Computed values

Task: estimate the r2SCAN+rVV10 result for monoclinic calcium perchlorate (No. 15).
Answer: mean atomic volume 13 Å³/atom
Experiment gives Ca(ClO4)2 (Pbca) a volume of 13.46 Å³/atom (295 K, diffraction).

Q: What does r2SCAN+rVV10 give for rhombohedral thallium(I) sulfide (No. 166)?
A: The mean atomic volume is 30 Å³/atom.
In the lab, Tl2S (R3) shows a volume of 28.71 Å³/atom (diffraction).